First-principles data

compound, space group, system, theory, remark, result, observed
CsIn3, F222, "Ga substituting for In (6-fold site), 1 in 18", HSE12+SOC, -, theoretical largest gap near EF 0.277 eV; theoretical highest occupied to lowest unoccupied eigenvalue gap 0.277 eV, -
Cu2HgSiS2Se2, Fmm2, "Ge incorporated on the Si sublattice, substituted fraction x = 1/4", HSE06 hybrid DFT, -, theoretical largest gap near EF 1.229 eV; theoretical highest occupied to lowest unoccupied eigenvalue gap 1.229 eV, -
GaAlB2P4, Cm, "neutral P-on-Ga antisite, 32-atom cell", vdW-DF3-opt1, -, theoretical largest gap near EF 0.333 eV; theoretical highest occupied to lowest unoccupied eigenvalue gap 0.333 eV, -
Tl2Te3, C2/m, "Br incorporated on the Te sublattice (4-fold site), substituted fraction x = 1/18", r2SCAN meta-GGA, -, theoretical largest gap near EF 0.405 eV; theoretical highest occupied to lowest unoccupied eigenvalue gap 0.000 eV, "undoped Tl2Te3 (C2/c): band gap 0.7 eV (single crystal, conductivity and Hall effect)"
kawazulite (Bi2Te2Se), -, -, HSE06 hybrid DFT, -, theoretical largest gap near EF 0.763 eV; theoretical highest occupied to lowest unoccupied eigenvalue gap 0.763 eV, "band gap 0.3 eV (kawazulite, rhombohedral tetradymite-type, single crystal, 295 K, infrared reflectance with Kramers-Kronig analysis)"
V5S8, C2/m, -, LC-ωPBE, -, theoretical largest gap near EF 4.845 eV; theoretical highest occupied to lowest unoccupied eigenvalue gap 4.845 eV; highest spin moment of any atom 1.879 μB, "ordered moment 1.5 μB (for V, neutron diffraction)"
TiS2I2, C2/m, "neutral Ti-on-I antisite, 30-atom cell", r2SCAN+D3(BJ)-ATM, -, theoretical largest gap near EF 0.805 eV; theoretical highest occupied to lowest unoccupied eigenvalue gap 0.805 eV, -
SrCa5Te6, C2/m, -, HISS, -, theoretical largest gap near EF 2.688 eV; theoretical highest occupied to lowest unoccupied eigenvalue gap 2.688 eV, -
ZrSnS3Se, Pmn21, -, r2SCAN meta-GGA, -, theoretical largest gap near EF 0.324 eV; theoretical highest occupied to lowest unoccupied eigenvalue gap 0.324 eV, -
chalcopyrite AgInTe2, -, "Lu incorporated on the In sublattice, substituted fraction x = 1/8", DSH, -, theoretical largest gap near EF 1.424 eV; theoretical highest occupied to lowest unoccupied eigenvalue gap 1.424 eV, "undoped AgInTe2 (I-42d): band gap 0.99 eV (300 K, indirect, absorption)"
Sr2OTe, P4/nmm, "Bi incorporated on the Te sublattice, substituted fraction x = 1/8", HSE06 hybrid DFT, -, theoretical largest gap near EF 1.251 eV; theoretical highest occupied to lowest unoccupied eigenvalue gap 0.731 eV; total magnetization of the cell 1 μB, -
Ag4Cu4Ti2SeS7, Cm, far configuration, r2SCAN+D3(BJ)-ATM+SOC, -, theoretical largest gap near EF 1.686 eV; theoretical highest occupied to lowest unoccupied eigenvalue gap 1.686 eV, -
beta-Al2TiO5, -, "Zn incorporated on the Al sublattice, substituted fraction x = 1/12", HSE06 hybrid DFT, -, theoretical largest gap near EF 3.560 eV; theoretical highest occupied to lowest unoccupied eigenvalue gap 1.065 eV; total magnetization of the cell 1 μB; highest spin moment of any atom 0.306 μB, -
CdZn2Te3, P3m1, "neutral Zn monovacancy (site 4 of 4), cell size N_atoms = 36", DFT-LDA, "doubtful: the moment doesn't fit the electron count, so bands are partly filled on this k-mesh", theoretical largest gap near EF 0.653 eV; theoretical highest occupied to lowest unoccupied eigenvalue gap 0.000 eV, -
Ag2FeGeSe4, Pmn2_1, "neutral Se monovacancy (site 3 of 3), cell size N_atoms = 32", HSE06 hybrid DFT, -, theoretical largest gap near EF 0.869 eV; theoretical highest occupied to lowest unoccupied eigenvalue gap 0.869 eV; total magnetization of the cell 0.000 μB; highest spin moment of any atom 3.482 μB, -
Ga8Se5S3, P3m1, "neutral Se vacancy (site 4 of 5), 48-atom cell", GW (G0W0 from PBEsol), -, theoretical largest gap near EF 1.242 eV; theoretical highest occupied to lowest unoccupied eigenvalue gap 1.242 eV, -
HgO, P3_221, -, MGGAC, -, theoretical largest gap near EF 1.596 eV; theoretical highest occupied to lowest unoccupied eigenvalue gap 1.596 eV, HgO (Pnma): band gap 2.15 eV (300 K)
InGa3N4, R3m, "neutral In-on-Ga antisite (site 2 of 3), 32-atom cell", DFT-LDA, -, theoretical largest gap near EF 0.765 eV; theoretical highest occupied to lowest unoccupied eigenvalue gap 0.765 eV, "InGa3N4 (alloy, P63mc): band gap 2.55 eV (film, 105 nm, 295 K, optical transmission)"
Mg2Ni3O8, C2/m, "Pt incorporated on the Ni sublattice (site 1 of 2), substituted fraction x = 1/6", vdW-DF3-opt1, -, theoretical largest gap near EF 0.731 eV; theoretical highest occupied to lowest unoccupied eigenvalue gap 0.731 eV, -
Zn2GeSi2O8, C2/m, -, HSE06 hybrid DFT, -, theoretical largest gap near EF 4.772 eV; theoretical highest occupied to lowest unoccupied eigenvalue gap 4.772 eV, -
Ba2TiSnO6, Fm-3m, "neutral Ti self-interstitial, cell size N_atoms = 40", PBEsol+U, -, theoretical largest gap near EF 1.245 eV; theoretical highest occupied to lowest unoccupied eigenvalue gap 0.731 eV, -
KH8N3, C2221, -, DD-r2SCANH, -, theoretical largest gap near EF 6.030 eV; theoretical highest occupied to lowest unoccupied eigenvalue gap 6.030 eV, -
BaCaGeS4, P2_1/m, "Cl incorporated on the S sublattice (site 1 of 3), substituted fraction x = 1/16", HISS, -, theoretical largest gap near EF 1.750 eV; theoretical highest occupied to lowest unoccupied eigenvalue gap 1.750 eV; total magnetization of the cell 1 μB; highest spin moment of any atom 0.226 μB, -
In5AlP5As, Cm, "C incorporated on the P sublattice (site 1 of 5), substituted fraction x = 1/15", HSE06 hybrid DFT, -, theoretical largest gap near EF 1.307 eV; theoretical highest occupied to lowest unoccupied eigenvalue gap 0.000 eV, -